Computed values

orthorhombic CuNiSb₂ (Pmma) by DFT-r2SCAN => volume 18.2 Å³/atom; vs lab value: CuNiSb2 (P-3m1): volume 18.26 Å³/atom (diffraction)
Ca3TeO6 (R3) by DFT-r2SCAN => energy of formation -2.59 eV/atom
triclinic GaBe₈Zn₃Te₁₂ (P1) by r2SCAN, without spin-orbit coupling, over all directions => mean electron mass 2.31 m_e
monoclinic Ga₂Hf₆Y₄N₅(101) surface (C2/m) by DFT-PBEsol => surface energy 1.77 J/m2